First-principles data

SevenNet-0 (machine-learned potential) run on La5YO9 (#156) (remark: without LO-TO splitting) finished: maximum zone-center phonon frequency (no LO-TO splitting) = 506 cm-1
MACE-MPA-0 (machine-learned potential) run on BaCaRu2O6 (#121) (remark: without LO-TO splitting) finished: maximum zone-center phonon frequency (no LO-TO splitting) = 582 cm-1
rVV10 run on demicheleite-(Br) (bismuth sulfobromide) (remark: without LO-TO splitting) finished: maximum zone-center phonon frequency (no LO-TO splitting) = 272 cm-1 [experimental value: highest zone-centre phonon = 286.7 cm⁻¹ (Raman spectroscopy)]
PET-MAD-S 1.6 (machine-learned potential) run on InGaAsSb (#25), +1.5% (001) biaxial strain (remark: without LO-TO splitting) finished: maximum zone-center phonon frequency (no LO-TO splitting) = 220 cm-1
DFT-PBEsol run on Cd4S3Se (#6) (remark: without LO-TO splitting) finished: maximum zone-center phonon frequency (no LO-TO splitting) = 291 cm-1
DFT (r2SCAN) run on WGe2 (I4/mmm), +1% biaxial strain in the (100) plane (remark: without LO-TO splitting) finished: maximum zone-center phonon frequency (no LO-TO splitting) = 265 cm-1
r²SCAN+rVV10 run on Sb2Te3 (R-3m), +3% biaxial strain in the (0001) plane (remark: without LO-TO splitting) finished: maximum zone-center phonon frequency (no LO-TO splitting) = 161 cm-1 [experimental value: unstrained Sb2Te3 (rhombohedral, R-3m): highest zone-centre phonon = 165 cm⁻¹ (Raman spectroscopy)]
DFT-PBE run on YInN2 (#166) (remark: without LO-TO splitting) finished: maximum zone-center phonon frequency (no LO-TO splitting) = 528 cm-1
PBEsol+D3 run on monoclinic indium monoselenide, at a pressure of 1.5 GPa (remark: doubtful; without LO-TO splitting) finished: maximum zone-center phonon frequency (no LO-TO splitting) = 224 cm-1 [experimental value: InSe (gamma (layered), R3m) at ambient pressure: highest zone-centre phonon = 227 cm⁻¹ (Raman)]
vdW-DF-cx run on 3C-silicon carbide, ε = -1.5% along [001], all other strain components zero (remark: without LO-TO splitting) finished: maximum zone-center phonon frequency (no LO-TO splitting) = 815 cm-1 [experimental value: unstrained SiC (3C (zinc blende), F-43m): highest zone-centre phonon = 797.5 cm⁻¹ (292 K, FTIR reflectance)]
DFT-PBE run on Nb2N (P-3m1) (remark: without LO-TO splitting) finished: maximum zone-center phonon frequency (no LO-TO splitting) = 524 cm-1
SevenNet-l3i5 (machine-learned potential) run on CsPbCl2Br (P4/mmm), -1% uniaxial strain along [100] (remark: without LO-TO splitting) finished: maximum zone-center phonon frequency (no LO-TO splitting) = 118 cm-1
DFT-PBE run on RbN2 (#139), lattice fixed to that of CsN2 (remark: without LO-TO splitting) finished: maximum zone-center phonon frequency (no LO-TO splitting) = 1802 cm-1
PET-OMAD-S (machine-learned potential) run on PtAu (#123), -1% (110) biaxial strain (remark: without LO-TO splitting) finished: maximum zone-center phonon frequency (no LO-TO splitting) = 179 cm-1
DFT-PBEsol run on trigonal tellurium (#152), +2% (0001) biaxial strain (remark: without LO-TO splitting) finished: maximum zone-center phonon frequency (no LO-TO splitting) = 128 cm-1 [experimental value: unstrained Te (P3221): highest zone-centre phonon = 141 cm⁻¹ (Raman at room temperature)]
WC run on tantalum disulfide (TaS2), two-dimensional crystal (remark: without LO-TO splitting) finished: maximum zone-center phonon frequency (no LO-TO splitting) = 392 cm-1
MACE-MPA-0 (machine-learned potential) run on lithium niobite (LiNbO2) (#194), +0.5% (0001) biaxial strain (remark: without LO-TO splitting) finished: maximum zone-center phonon frequency (no LO-TO splitting) = 528 cm-1
PET-OMat-S (machine-learned potential) run on tin monosulfide (SnS), two-dimensional crystal, under an in-plane biaxial strain of +1.5% (remark: without LO-TO splitting) finished: maximum zone-center phonon frequency (no LO-TO splitting) = 296 cm-1
MACE-MPA-0 (machine-learned potential) run on HfZr3S8 (#65) (remark: doubtful: it relaxed to a cell whose proportions differ from the given one's by over 8%; without LO-TO splitting) finished: maximum zone-center phonon frequency (no LO-TO splitting) = 291 cm-1
PET-MAD-S 1.6 (machine-learned potential) run on Al3NPAs (#44) (remark: without LO-TO splitting) finished: maximum zone-center phonon frequency (no LO-TO splitting) = 549 cm-1
DFT (LDA) run on PbGe3 (#63) (remark: without LO-TO splitting) finished: maximum zone-center phonon frequency (no LO-TO splitting) = 262 cm-1
DFT-PBEsol run on rock-salt LaAs (Fm-3m), +1.5% uniaxial strain along [110] (remark: without LO-TO splitting) finished: maximum zone-center phonon frequency (no LO-TO splitting) = 133 cm-1
rVV10 run on GeBi2Te4 (#166), at a pressure of 8 GPa (remark: without LO-TO splitting) finished: maximum zone-center phonon frequency (no LO-TO splitting) = 163 cm-1 [experimental value: GeBi2Te4 (R-3m) at ambient pressure: highest zone-centre phonon = 159.8 cm⁻¹ (single crystal, 4 K, Raman scattering)]
RPBE run on hcp titanium (remark: without LO-TO splitting) finished: maximum zone-center phonon frequency (no LO-TO splitting) = 172 cm-1
DFT-PBEsol run on NiFePBr, sheet, -1.6% uniaxial strain in its plane, at right angles to a shortest lattice vector (remark: without LO-TO splitting) finished: maximum zone-center phonon frequency (no LO-TO splitting) = 443 cm-1
PBE+D3(BJ) run on ScSbSeTe2 (R3m) (remark: without LO-TO splitting) finished: maximum zone-center phonon frequency (no LO-TO splitting) = 243 cm-1
DFT (LDA) run on InGaSb2 (#156) (remark: without LO-TO splitting) finished: maximum zone-center phonon frequency (no LO-TO splitting) = 211 cm-1
SevenNet-0 (machine-learned potential) run on chromium tantalate (CrTaO4) (#63) (remark: without LO-TO splitting) finished: maximum zone-center phonon frequency (no LO-TO splitting) = 923 cm-1
SevenNet-0 (machine-learned potential) run on KVOTe (Pmm2) (remark: doubtful: it relaxed to a cell whose proportions differ from the given one's by over 8%; without LO-TO splitting) finished: maximum zone-center phonon frequency (no LO-TO splitting) = 502 cm-1
DFT (LDA) run on TlGaPAs (#25), -1% uniaxial deformation along [001] (remark: without LO-TO splitting) finished: maximum zone-center phonon frequency (no LO-TO splitting) = 331 cm-1
DFT-PBEsol run on ZrPtGe (#216), at a pressure of 2 GPa (remark: without LO-TO splitting) finished: maximum zone-center phonon frequency (no LO-TO splitting) = 218 cm-1
MACE-MPA-0 (machine-learned potential) run on Mg2Ni (#140) (remark: without LO-TO splitting) finished: maximum zone-center phonon frequency (no LO-TO splitting) = 265 cm-1